First-principles data

AgAlF<sub>8</sub> (C2/m) (spin-unpolarized) was studied in r2SCAN+rVV10, where its formation energy per atom equals -1.99 eV/atom.
LuRhO<sub>3</sub> perovskite was studied in DFT-r2SCAN, where its formation energy per atom equals -2.40 eV/atom. Experiment gives it a formation enthalpy of -2.45 eV per atom (at 298 K, by a solid-electrolyte electrochemical cell).
Within DFT-r2SCAN, TiAuB (P-3m1) is found to have a formation energy per atom of -0.70 eV/atom.
Lu<sub>4</sub>HfS<sub>8</sub> (C2/m) was studied in r2SCAN+D4, where its formation energy per atom equals -2.18 eV/atom.